Simulation summary

r²SCAN+D3(BJ)-ATM predicts that LaVO4 (I41/a) has a calculated direct band gap of 3.612 eV.
hybrid DFT (HSE06) predicts that the (010) surface of FeSbSe (P21/c) (12.1 Å film) has a calculated direct band gap of 1.204 eV.
hybrid DFT (HSE06) predicts that LaPbSbO6 (P312) has a calculated direct band gap of 3.933 eV.
HSE06+D3 gives YBiO2I2 (P4mm) a calculated direct band gap of 3.194 eV.
DFT (r2SCAN) predicts that the ordered In0.8Al0.2P0.4Sb0.6(100) surface (C2) (thickness t = 14.6 Å) has a calculated direct band gap of 1.166 eV.
WC gives the Na4SnSe4(001) surface (P-421c) (thickness t = 14.5 Å) a calculated direct band gap of 1.584 eV.
Measurements on CaMoO4 (I41/a) find a band gap of 3.79 eV (tetragonal scheelite, powder, UV-vis diffuse reflectance). hybrid DFT (HSE06) gives scheelite-type CaMoO4 (I41/a) a calculated direct band gap of 5.066 eV.
MGGAC predicts that Pb2CdS3 (Immm) has a calculated direct band gap of 1.692 eV.
hybrid DFT (HSE06) gives the (110) surface of SrBiO2Br (P21/m) (10.8 Å film) a calculated direct band gap of 4.350 eV.
HISS gives Mg3Se2Te (Cc) a calculated direct band gap of 3.622 eV.
HSE06+D3 gives Zr2Sn3Se10 (C2/m) a calculated direct band gap of 1.512 eV.
hybrid DFT (HSE06) predicts that ordered In0.2Al0.8P0.2Sb0.8 (I-4) has a calculated direct band gap of 2.012 eV.
Experimentally, Y2S3 (monoclinic, P21/m) has a band gap of 2.58 eV. DFT (r2SCAN) predicts that Y2S3 (Pnma) has a calculated direct band gap of 0.989 eV.
hybrid DFT (HSE06) predicts that CsPb2Cl5 (Immm) has a calculated direct band gap of 4.598 eV.
rSCAN gives the RbClF(110) surface (I4/mmm) (thickness t = 8.4 Å) a calculated direct band gap of 3.648 eV.
DFT (LDA) gives AsSe2 (C2/m) a calculated direct band gap of 0.960 eV.
hybrid DFT (HSE06) predicts that the (100) surface of Sr5Se4Te (I4/m) (14.9 Å film) has a calculated direct band gap of 3.013 eV.
Measurements on bulk Te (P3121) find a band gap of 0.34 eV (298 K). HISS+SOC gives the (010) surface of Te (P212121) (4.2 Å film) a calculated direct band gap of 1.549 eV.
HLE16 predicts that the ordered Sn0.2Ge0.8S0.2Se0.8(11-20) surface (R3m) (thickness t = 3.9 Å) has a calculated direct band gap of 1.674 eV.
DFT (r2SCAN) predicts that Ca2AsH (P4/nmm) has a calculated direct band gap of 1.880 eV.
HSE12 predicts that the (101) surface of BaIn2Te4 (P4/nbm) (13.6 Å film) has a calculated direct band gap of 2.085 eV.
DFT (r2SCAN) gives Ba2PdPH (P21/m) a calculated direct band gap of 0.720 eV.
HISS+SOC predicts that the (001) surface of SrPo (Fm-3m) (16.9 Å film) has a calculated direct band gap of 1.808 eV.
hybrid DFT (HSE06) predicts that the (11-20) surface of LuBiO3 (R3c) (11.8 Å film) has a calculated direct band gap of 3.861 eV.